DFT-r2SCAN gives Si substituting for Sb in Ti2FePtSb2 [Fdd2] (1 in 8) an a of 8.548 Å, a unit-cell parameter b of 8.541 Å, a c-axis lattice parameter of 11.91 Å, an average of the 10 shortest interatomic distances from the doping site of 2.750 Å and a change in average atomic volume of -0.933 %. DFT-PBEsol predicts that Ni3In [Pm-3m] has an a of 3.683 Å. In experiments on Ni3In (Pm-3m), a = 3.75 Å (powder).